orthorhombic AgCNS, under biaxial strain of -3% in the (001) plane by DFT (LDA) → volume 18 Å³ per atom [measured: unstrained AgCNS (Pnnm): volume 20.16 Å³/atom (diffraction)]